First-principles data

According to HSE06@PBE, r-BN has a calculated E_gap of 5.38 eV. In the lab, it shows an optical gap of 5.95 eV (3-layer polytype, 8 K, micro-photoluminescence).

According to r²SCAN, MgCd4HgSe4S2 (Cm) has a calculated E_gap of 1.14 eV.

According to revPBE, NiTeSe (P3m1, no. 156) has a calculated E_gap of 0.00 eV.

At the HSE06@PBE level, ordered In0.75Al0.25P (Cm, no. 8) shows a calculated E_gap of 1.71 eV. When In0.75Al0.25P (alloy, P63mc) is measured, the band gap is 2.05 eV (nanostructure, 300 K, cathodoluminescence).

According to r2SCAN+D3(BJ), a free-standing 2D crystal of β-GaTe (2 monolayers) has a calculated E_gap of 1.19 eV. Experiment gives GaTe (P63/mmc) a smallest direct gap of 1.45 eV (film, optical transmission).

According to PW91, the (11-20) surface of Sn2GeSi (R3m) (8.5 Å film, hydrogen-capped) has a calculated E_gap of 0.74 eV.

At the revPBE level, the (100) surface of Ag2Se (P212121) (9.0 Å film) shows a calculated E_gap of 1.25 eV. In experiments on bulk Ag2Se (P212121), the band gap is 0.08 eV (293 K).

At the PBE level, the (10-10) surface of CuNiTe2 (P-3m1) (14.3 Å film) shows a calculated E_gap of 0.00 eV.